Simulation summary

| Crystal | Symmetry | System | Theory | Result | observed |
|---|---|---|---|---|---|
| cubic AsCsK2 | Fm-3m | - | r2SCAN+rVV10 | density 3.47 g/cm^3; decomposition energy ΔEd (compound minus competing phases) -8 meV/atom; atomization energy per atom 1.90 eV per atom | - |
| monoclinic BiCaNaSe3 | Cm | - | r2SCAN+rVV10 | calculated band gap Eg 1.5 eV | - |
| WPdP8 | P-1 | - | r2SCAN meta-GGA | volume 17 Å3/atom | - |
| rhombohedral GaO12P3Zr2 | R-3c | - | r2SCAN meta-GGA | magnetic moment per atom 0.0 μB/atom | - |
| hexagonal Ba6Pd2Si | P-62m | wavelength: 633, thickness: 10 | PBEsol, for the best-conducting or the mean polarisation | lowest plasmon energy for the electric field along the most conductive direction or averaged over directions 7.82 eV | - |
| BaMg2Bi2 | P-3m1 | - | r2SCAN meta-GGA | density 5.84 g/cm^3; decomposition energy ΔEd (compound minus competing phases) -101 meV/atom; atomization energy per atom 2.80 eV per atom | density = 5.95 g/cm³ (Al2CaSi2 type, X-ray density) |
| rhombohedral Ca6N3P | R3 | - | r2SCAN+rVV10 | density 2.65 g/cm^3; atomization energy per atom 4.20 eV per atom | - |
| orthorhombic Li3MgSb3Zn2 | Imm2 | - | rev-vdW-DF2 | volume 22 Å3/atom | - |
| orthorhombic BBr2H4Tl3 | Imm2 | - | r2SCAN+rVV10 | density 5.98 g/cm^3; decomposition energy ΔEd (compound minus competing phases) 21 meV/atom; atomization energy per atom 2.98 eV per atom | - |
| tetragonal MnRbSe2 | I-4m2 | - | r2SCAN meta-GGA | E_form -1.0 eV per atom | - |
| monoclinic BrISe | Cm | gap: HSE06, wavelength: 589, thickness: 500 | an independent-particle absorption spectrum (r2SCAN, shifted to HSE06's gap) | calculated blueshift of the optical absorption onset from the electronic band gap 0.52 eV; spread in the absorption edge across light polarizations 0.43 eV; α(589 nm) 2.40 per μm; photovoltaic efficiency limit for an absorber thickness of 500 nm 20.1 %; optical constant n at 589 nm 3.36; optical anisotropy Δn (589 nm) 2.188 | - |
| orthorhombic BaCuF4 | Cmc21 | - | r2SCAN+rVV10 | magnetic moment per atom 0.0 μB/atom | - |
| rhombohedral As2Ge2MgS2 | R-3m | - | r2SCAN+rVV10 | volume 22 Å3/atom | - |
| monoclinic La2LiO6Sb | C2/m | - | DD-r2SCANH with spin-orbit coupling | DD-r²SCANH direct–fundamental gap difference Eg,dir − Eg 0.33 eV | - |
| CrSBr | Pmmn | - | r2SCAN meta-GGA | electron density-of-states effective mass 3.63 m₀; electron effective mass in the lightest direction 0.25 m₀; m*e along the heaviest axis 28.52 m₀; vertical energy gap from the conduction band edge to the next band up 0.00 eV; density of states effective mass of holes mdh 1.00 m₀; minimum eigenvalue of the hole effective-mass tensor 0.49 m₀ | - |
| cubic As4Ir4Na3 | I-43m | - | r2SCAN meta-GGA | volume 19 Å3/atom | - |
| tetragonal In3Pd | P4/mmm | - | r2SCAN meta-GGA | energy width of the hyperbolic regime 0.00 eV; C* 3; perceptual lightness L* 92; colour coordinate a* 1; b* (yellowness/blueness) 3; minimum principal-axis plasma energy ħω_p,min 7.28 eV | - |
| monoclinic As2I2Sb2Se5 | C2 | - | a switching path (energies and Berry phases in r2SCAN+rVV10) | ideal polarisation reversal field 6.1 MV/cm | - |
| antiperovskite CSc3Sn | - | - | r2SCAN meta-GGA | density 4.75 g/cm^3; decomposition energy ΔEd (compound minus competing phases) -119 meV/atom; density of states at the Fermi energy 0.51 per eV per atom | - |
| Pd2AgH3 | Immm | - | r2SCAN meta-GGA | volume 9 Å3/atom | - |
| NaIO3 | Pnma | temperature: 300 | Boltzmann equation in PET-MAD, on a structure that the potential relaxed and DFT didn't | proportion of lattice thermal conductivity due to interband phonon tunnelling at 300 K (Boltzmann transport, machine-learned interatomic potential) 16 %; four-phonon scattering rate normalized to the total rate for heat-carrying phonons at 300 K (BTE with MLP force constants) 10 %; phonon MFP at 50% of cumulative κL at 300 K from the Boltzmann transport equation with an MLIP 7.1 nm | - |
| monoclinic I4PbSn | C2/m | - | HSE06 hybrid DFT | calculated Eg^dir 2.53 eV; bandgap calculated with spin–orbit coupling (SOC) 1.96 eV | - |
| monoclinic Cl2Cs2H6O6Te | P21/c | - | r2SCAN meta-GGA | calculated band gap Eg 4.3 eV | - |
| cubic AuGaMg | F-43m | - | r2SCAN, from the optical spectrum | free-carrier plasma frequency ωp 7.72 eV | - |
| tetragonal Ca2N4SiTh | I-42d | - | r2SCAN meta-GGA | magnetic moment per atom 0.0 μB/atom | - |
| trigonal InS2Zr | P-3m1 | - | r2SCAN meta-GGA | density 4.80 g/cm^3; decomposition energy ΔEd (compound minus competing phases) 36 meV/atom; atomization energy per atom 4.81 eV per atom; density of states at the Fermi energy 0.42 per eV per atom | - |
| tetragonal Li4Na2S3 | I4/mmm | - | r2SCAN+rVV10 | E_form -1.4 eV per atom | - |
| rhombohedral sodium aluminum fluoride (Na3AlF6) | R-3 | - | r2SCAN+rVV10 | volume 12 Å3/atom | Na3AlF6 (P21/c): volume = 11.74 Å³/atom (diffraction) |
| tetragonal BeCl2Te | I-4m2 | - | r2SCAN+rVV10 | minimum principal-axis plasma energy ħω_p,min 0.00 eV; α_sol (flat surface) 27 %; −ε1/ε2 at 1550 nm 3.42; optical reflectivity at a wavelength of 1550 nm 79 %; ΔR between polarizations at 1550 nm 51 points | - |
| rhombohedral CaGe2P2 | R-3m | - | r2SCAN+rVV10 | E_form -0.5 eV per atom | - |
| orthorhombic Ge2SSe | Pmc21 | - | HSE06 hybrid DFT | calculated band gap Eg 1.6 eV | Ge2SSe (alloy, Pnma): band gap = 1.28 eV (optical absorption) |
| Ta2N | P-31m | - | r2SCAN meta-GGA | α_sol (flat surface) 47 %; T_vis (20 nm film) 8 % | - |